First-principles data

CoF4 (Fdd2) by r2SCAN+U -> largest atomic moment 2.28 μB, magnetisation 0.00 T, lead of parallel spins over the best other order -6 meV per magnetic atom
K2Fe3O2F7 (C2) by r2SCAN+U -> largest atomic moment 3.82 μB, magnetisation 0.00 T, lead of parallel spins over the best other order -240 meV per magnetic atom
Sr2FeNbO6 (C2/m) by r2SCAN -> largest atomic moment 3.93 μB, magnetisation 0.00 T, lead of parallel spins over the best other order -34 meV per magnetic atom
Mn3Ru3SiAs2 (P-62m) by r2SCAN -> largest atomic moment 3.85 μB, magnetisation 1.19 T, size of the spin polarisation at Fermi level 9 %, lead of parallel spins over the best other order 54 meV per magnetic atom
Ca2FeMoO6 (P21/c) by r2SCAN+U -> largest atomic moment 3.46 μB, magnetisation 0.00 T, lead of parallel spins over the best other order -8 meV per magnetic atom [measured: ordered moment 4 μB (for Fe, neutron diffraction), saturation moment per atom 0.37 μB (monoclinic double perovskite, ceramic, SQUID magnetometry)]
Cs3MnBr5 (I4/mcm) by r2SCAN+U (remark: the magnetic order is undecided) -> largest atomic moment 4.41 μB, magnetisation 0.16 T, lead of parallel spins over the best other order 0.0 meV per magnetic atom
Eu(OH)2·H2O (Pmc21) by r2SCAN (remark: the magnetic order is undecided) -> largest atomic moment 6.78 μB, magnetisation 1.10 T, size of the spin polarisation at Fermi level 90 %, lead of parallel spins over the best other order 1 meV per magnetic atom
FeTaO4 (P2/c) by r2SCAN+U -> largest atomic moment 4.02 μB, magnetisation 0.00 T, lead of parallel spins over the best other order -16 meV per magnetic atom [measured: FeTaO4 (P42/mnm): ordered moment 2.96 μB (for Fe, 77 K)]
ReMn2H6 (Fm-3m) by r2SCAN+rVV10 -> largest atomic moment 3.95 μB, magnetisation 0.00 T, size of the spin polarisation at Fermi level 0.0 %, lead of parallel spins over the best other order -136.1 meV per magnetic atom
Na2FeTeO6 (R3) by r2SCAN+U (remark: the magnetic order is undecided) -> largest atomic moment 3.41 μB, magnetisation 0.38 T, lead of parallel spins over the best other order 0.0 meV per magnetic atom
CoFeCrO4 (Imma) by r2SCAN+U -> largest atomic moment 3.73 μB, magnetisation 0.16 T, lead of parallel spins over the best other order -147.8 meV per magnetic atom [measured: CoFeCrO4 (spinel, Fd-3m): saturation moment per atom 0.143 μB]
Mn2Pt (Pnma) by r2SCAN -> largest atomic moment 3.94 μB, magnetisation 0.00 T, size of the spin polarisation at Fermi level 0.0 %, lead of parallel spins over the best other order -208 meV per magnetic atom
RbNiCrF6 (P42/mmc) by r2SCAN -> largest atomic moment 2.45 μB, magnetisation 0.47 T, lead of parallel spins over the best other order 6 meV per magnetic atom
FeOF (Pmn21) by r2SCAN+rVV10 -> largest atomic moment 3.68 μB, magnetisation 0.00 T, lead of parallel spins over the best other order -351 meV per magnetic atom [measured: FeOF (P42/mnm): ordered moment 4.8 μB (for Fe, 4.2 K)]
Mn2SnSeS3 (Amm2) by HSE06 -> largest atomic moment 4.45 μB, magnetisation 0.00 T, lead of parallel spins over the best other order -56 meV per magnetic atom
Cs2TlFeO4 (C2221) by r2SCAN -> largest atomic moment 3.55 μB, magnetisation 0.00 T, lead of parallel spins over the best other order -52 meV per magnetic atom